First-principles data

Within MACE-MPA-0 (machine-learned potential), Zn3Au3GaSb (R3m) (remark: without LO-TO splitting) is found to have a maximum zone-center phonon frequency (no LO-TO splitting) of 175 cm⁻¹.
LiI (Fm-3m) (-1% biaxial strain in the (001) plane) was studied in PBEsol, where its wavenumber of the lowest-lying optical phonon at the Brillouin zone centre (negative if imaginary) equals 145.7 cm⁻¹, its mean electronic dielectric constant ε∞ equals 4.390, its directionally averaged long-wavelength refractive index equals 2.095 and its ne − no equals 0.005. Experiment gives unstrained LiI (Fm-3m) an electronic permittivity of 3.8. Experiment gives unstrained LiI (NaCl type, Fm-3m) a refractive index of 1.955 (at 589 nm, 291 K).
Within PBE, InGa₃P₂Sb₂ (Pm) is found to have a unit-cell edge length a of 6.872 Å, a unit-cell parameter b of 4.183 Å, a unit-cell edge length c of 7.380 Å, a ρ_calc of 4.927 g/cm3, a mean NN distance of 2.507 Å and a conventional unit cell angle β of 90.31 degrees.
Cr₂NBr (P3m1) was studied in PBE (remark: doubtful), where its ρ_calc equals 5.674 g/cm3, its mean NN distance equals 2.045 Å, its unit-cell edge length a equals 3.259 Å, its unit-cell edge length c equals 6.297 Å and its average distance from the Cr site to its first coordination shell equals 1.877 Å.
zinc-blende InP (F4̄3m) (-1.2% (110) biaxial strain) was studied in LDA, where its computed band gap equals 0.61 eV. Experiment gives unstrained InP (F-43m) a band gap of 1.35 eV (300 K).
Within PET-MAD-S 1.6 (machine-learned potential), FeNiB₂ (Pmn2₁) (-2.4% (001) biaxial strain) is found to have an energy difference ΔE with respect to the unstrained lattice of 12.79 meV per atom and an avg. in-plane stress (+ = tension) of -11.37 GPa.
BP (P6̄m2) (-2% (0001) biaxial strain) was studied in LDA, where its atomic volume equals 14.9 A^3/atom. When unstrained BP (F-43m) is measured, the volume is 11.77 Å³/atom (diffraction).
SnGeSb₈Te₁₄ (P2/m) was studied in LDA, where its computed band gap equals 0.00 eV.
Within PBEsol, BaSrZr₂O₆ (Fm3̄m) (in the BaSrTi₂O₆ lattice) is found to have a computed lowest direct bandgap of 3.387 eV.
Li2PbO2 (C2/c) was studied in SCAN (remark: doubtful), where its orientationally averaged effective hole mass (harmonic average) equals 1.602 mₑ.
Within r²SCAN, BaSrTiSnO6 (Pmmm) (at 7.5 GPa) is found to have an atomic volume of 12.6 A^3/atom.
Within PBE+D3(BJ), HfSnS2Se2 (P2/m) (-1.5% biaxial strain in the (100) plane) is found to have a wavenumber of the lowest-lying optical phonon at the Brillouin zone centre (negative if imaginary) of 41.00 cm⁻¹.
Within HSE06, half-Heusler TiPtGe (F-43m) (-0.8% biaxial strain in the (001) plane) is found to have a computed lowest direct bandgap of 2.618 eV.
Hf₃SnO₈ (P4/mmm) was studied in GW (G₀W₀@PBE), where its computed lowest direct bandgap equals 2.767 eV.
3R-MoSSe (R3m) (-1% uniaxial deformation along [112̄0]) was studied in rev-vdW-DF2, where its atomic volume equals 19.3 A^3/atom.
Within LDA (VWN), Pt₂SnTe₆ (P3̄m1) (-3% uniaxial deformation along [11̄00]) is found to have an electronic density of states near the Fermi level (within about 0.2 eV) of 0.471 states/eV per atom.
Within PBEsol, Ba₃MgNb₂O₉ (P3̄m1) (uniaxial strain ∥ [0001]: -3.6%, transverse dimensions constant) is found to have an orientationally averaged effective hole mass (harmonic average) of 1.243 mₑ, an energy difference ΔE with respect to the unstrained lattice of 16.60 meV per atom and a uniaxial tensile stress (negative in compression) of -11.06 GPa.
Within PBE, monoclinic HfO₂ is found to have an energy difference ΔE with respect to the fluorite structure of -79.75 meV per atom.
Within PBE, CaCdZnS₃ (P3m1) is found to have an atomic volume of 25.7 A^3/atom.
Within rev-vdW-DF2, NiCl₂ (R3̄m) (in the NiBr₂ lattice) is found to have a highest spin magnetic moment among all atomic sites of 1.446 μB. Measurements on unstrained NiCl2 (CdCl2 type, R-3m) find an ordered moment of 2.11 μB (for Ni).
Sc₂GaN₃ (P3m1) (in the In₂GaN₃ lattice) was studied in HSEsol, where its computed lowest direct bandgap equals 3.111 eV.
Pt₃Au (Pm3̄m) was studied in EAM (force field), where its G_Hill equals 45.65 GPa, its Hill-averaged Young's modulus equals 129.1 GPa, its c11 equals 293.5 GPa, its c12 equals 230.4 GPa, its c44 equals 58.46 GPa and its VRH Poisson's ratio equals 0.414.
Within PET-OMAD-S (machine-learned potential), CdHgSe2 (P-4m2) is found to have an incompressibility of 51 GPa.
Within PBE, HfSn3Se8 (I-42m) (+1.5% biaxial strain in the (001) plane) is found to have an atomic volume of 27.1 A^3/atom.
Within optB88-vdW, GeSiCSn (P3m1) (remark: doubtful: it includes the strain energy of another functional's geometry) is found to have a formation enthalpy of 0.46 eV atom⁻¹.
Within PBEsol, Pr2SnGe2 (P4/mbm) is found to have a magnetic moment per atom of 0.91 μB per atom.
ScInAlN₃ (Imm2) (+1.6% uniaxial deformation along [001]) was studied in PBEsol, where its first-shell Sc bond distance (max.) equals 2.319 Å and its mean transverse strain ε_trans equals -0.367 %.
Within SevenNet-l3i5 (machine-learned potential), NbSi₇C₈ (R3m) is found to have an atomic volume of 10.9 A^3/atom.
Within r2SCAN+D3(BJ), VReSTe₃ (P3m1) (at 3 GPa) is found to have a change in cell volume of -6.828 %.
Within r2SCAN+D3(BJ), SiGe₃C₄ (P4̄3m) (+1% uniaxial deformation along [001]) is found to have an electron effective mass m* of 0.37 mₑ.
A freestanding sheet of VCrCl₆ was studied in HSE06, where its highest spin magnetic moment among all atomic sites equals 2.958 μB.
Au (Fm-3m) (at 16 GPa) was studied in PW91, where its atomic volume equals 16.6 A^3/atom. Experimentally, Au (Fm-3m) at ambient pressure has a volume of 16.96 Å³/atom (diffraction).